DFT results

Calculations on rhombohedral C3GePb (No. 166) with rVV10 yield an average volume per atom of 14.2 Å3/atom.

Calculations on monoclinic OS3Si2 (No. 5) with PET-OMAD-S (machine-learned potential) yield an average volume per atom of 20.3 Å3/atom.

Calculations on rhombohedral MgN2Ta (No. 166) with BEEF-vdW yield an average volume per atom of 10.6 Å3/atom.

Calculations on TiSe2 (P42/mnm) with GFN1-xTB (tight binding) (remark: doubtful: it relaxed to a cell whose proportions differ from the given one's by over 8%) yield an average volume per atom of 21.1 Å3/atom. Experiment gives TiSe2 (P-3m1) a volume of 21.80 Å³/atom (diffraction).

Calculations on Hf2GaSb3 (P-4m2) (at 3 GPa) with TPSS yield an average volume per atom of 21.4 Å3/atom.

Calculations on rhombohedral Ag2CaCl6Sn (No. 146) with LDA yield an average volume per atom of 24.3 Å3/atom.

Calculations on monoclinic N4Zr3 (No. 12) with r²SCAN (remark: doubtful: two programs disagree under PBEsol) yield an average volume per atom of 13.6 Å3/atom. As measured, N4Zr3 (I-43d) has a volume of 10.94 Å³/atom (diffraction).

Calculations on BaCoCuP2 (I-4m2) with GGA-PBEsol yield an average volume per atom of 17.9 Å3/atom.

Calculations on Rh2PtNiAl4 (R-3m) with MACE-MPA-0 (machine-learned potential) yield an average volume per atom of 13.5 Å3/atom.

Calculations on C40 VSi2 (P6222) (-1.2% uniaxial strain along [11-20]) with LDA yield an average volume per atom of 12.1 Å3/atom. As measured, unstrained VSi2 (P6422) has a volume of 12.82 Å³/atom (diffraction).

With GGA-PBEsol, we obtain for BaAu2As2 (P21/m) an average volume per atom of 22.4 Å3/atom.

Calculations on tetragonal Mo2NiPtTi8 (No. 139) with GGA-PBEsol yield an average volume per atom of 15.3 Å3/atom.

With PET-OMat-S+D3(BJ) (machine-learned potential), we obtain for rhombohedral Bi2CaO6Sn (No. 146) (at 6 GPa) an average volume per atom of 14.0 Å3/atom.

With HISS, we obtain for cubic AgCuP (No. 216) an average volume per atom of 16.2 Å3/atom.

With r²SCAN, we obtain for monoclinic Ge4MoNb (No. 12) an average volume per atom of 15.6 Å3/atom.

Calculations on orthorhombic NaPS3 (No. 71) with GGA-PBEsol yield an average volume per atom of 23.6 Å3/atom.